Calculated properties

With MACE-MPA-0 (machine-learned potential), we obtain for BiLuNaI (P4/mmm) an average volume per atom of 31.6 Å³ per atom.
Calculations on FeMn2Te3 (R-3c) with revPBE yield a computed band-gap energy of 0.00 eV.
With PBE, we obtain for HfWS5 (I4mm) (at 2 GPa) an average volume per atom of 33.6 Å³ per atom.
With HSE06@PBE, we obtain for LiAgF2 (P4/mmm) a computed minimum vertical band gap of 3.975 eV.
Calculations on MoReO6 (P4mm) with PET-MAD-S 1.6 (machine-learned potential) yield a c44 of 60.35 GPa, an isotropic Poisson ratio (VRH) of 0.278, an aggregate compressional wave velocity VP of 6.929 km/s, a transverse acoustic velocity vT in polycrystalline form of 3.840 km/s and a Debye characteristic temperature from elastic data of 535.3 K.
With SevenNet-l3i5+D3(BJ) (machine-learned potential), we obtain for Na3HfF8 (Cmcm) (remark: without LO-TO splitting) a highest optical phonon frequency at Γ of 597 cm-1.
With PBE, we obtain for Ni2PdPtSi4 (Pm) ((100) biaxial strain, ε = +1%) a unit-cell parameter a of 5.366 Å, a cell parameter along the b axis of 3.483 Å, a unit-cell parameter c of 5.935 Å, a ρ of 7.953 g cm⁻³, an average nearest-neighbor distance of 2.351 Å and a smallest first-neighbour distance of platinum of 2.411 Å.
Calculations on Hg2SSe (P3m1) with PET-OMat-S (machine-learned potential) yield an average volume per atom of 28.9 Å³ per atom.
With PBEsol, we obtain for ZnLa2SiO6 (P4/mmm) a ρ of 6.957 g cm⁻³, an average nearest-neighbor distance of 1.987 Å, a unit-cell parameter a of 3.819 Å, a unit-cell parameter c of 7.649 Å and a mean Si-site bond distance (CN = 6) of 1.835 Å.
Calculations on Bi2Se3 (Pnma) (-1.5% biaxial strain in the (010) plane) with PET-OMat-S+D3(BJ) (machine-learned potential) yield an average volume per atom of 26.9 Å³ per atom. As measured, unstrained Bi2Se3 (Pnma) has a volume of 28.11 Å³/atom (diffraction).
With MS2, we obtain for a sheet of Bi5SbSeTe8 a hole effective mass (harmonic mean over directions) of 0.579 m0.
With PBE, we obtain for AlGa2P3 (C222) ((010) biaxial strain, ε = -3%) an average volume per atom of 20.1 Å³ per atom.
With LDA, we obtain for WMoO6 (P4/mmm) ((001) biaxial strain, ε = +0.5%) an average volume per atom of 13.6 Å³ per atom.
Calculations on YAlN2 (P3m1) with PBEsol yield a conduction-band effective mass of 0.31 m0.
Calculations on Zr3Hf2N5 (C2/m) with PBEsol yield a unit-cell parameter a of 10.62 Å, a cell parameter along the b axis of 3.202 Å, a unit-cell parameter c of 7.851 Å, a ρ of 10.02 g cm⁻³, an average nearest-neighbor distance of 2.238 Å and a lattice parameter β (conventional cell) of 119.5 deg.
With PBE+D4, we obtain for InBP2 (R3m) ((0001) biaxial strain, ε = -2.4%) a computed band-gap energy of 0.00 eV.